According to PET-OMAD-S (machine-learned potential), cubic boron nitride has a volume of 6 Å³ per atom. When it is measured, the volume is 5.91 Å³/atom (diffraction).